formula, symmetry, system, theory, remark, result, experimental value
NbKCl6, I-4, -, r2SCAN+rVV10, -, average volume per atom 28.6 Å^3/atom, -
PbSiO3, P212121, -, PBE, -, average volume per atom 16.7 Å^3/atom, PbSiO3 (P2/c): volume 14.79 Å³/atom (diffraction)
BeNiNb, Pnma, spin-paired calculation, r2SCAN, -, enthalpy of formation -0.30 eV atom⁻¹, -
Be3SeS2, P3m1, -, HSE06, -, computed band gap Eg 3.44 eV, -
CsFrSe2, Imm2, -, r2SCAN, -, enthalpy of formation -1.10 eV atom⁻¹, -
NiHf5Sb3, P63/mcm, -, r2SCAN+rVV10, -, net spin moment 0.00 μB/atom, -
Ca2Sr3N10, C2/m, -, PBE, -, average volume per atom 14.5 Å^3/atom, -
PtPdBr8, I-4, -, HSE06, -, computed direct band gap 1.46 eV, -
Mn3Ni2PdAs3, Amm2, -, r2SCAN, -, ρ 7.79 g cm⁻³; decomposition energy (negative if stable) 30 meV atom⁻¹; energy of cohesion 3.92 eV atom⁻¹; DOS at EF 0.35 per eV per atom, -
LiOH·H2O, C2/m, -, optB86b-vdW, -, average volume per atom 7.6 Å^3/atom, volume 7.59 Å³/atom (diffraction)
Zn3Cs2TeS3, Cc, -, r2SCAN+rVV10, -, average volume per atom 27.5 Å^3/atom, -
ThBi3O4F5, P21/m, -, HSE06, -, computed band gap Eg 4.70 eV, -
Fe2N2H6S3, R32, -, r2SCAN, -, largest local moment 3.34 μB; net magnetization 0.00 T; energy by which FM order is favored over the best competing order -542.4 meV per magnetic atom, -
NiF3, P-1, -, r2SCAN+U, -, ρ 4.49 g cm⁻³; decomposition energy (negative if stable) 9 meV atom⁻¹, -
anti-K2NiF4-type Ca4P2O, -, -, AFQMC on cohesion (against r2SCAN), -, AFQMC correction to the cohesive energy -0.20 eV atom⁻¹, -
Rb3TbI6, C2, -, r2SCAN+rVV10, 4f moments left out, net spin moment 0.00 μB/atom, -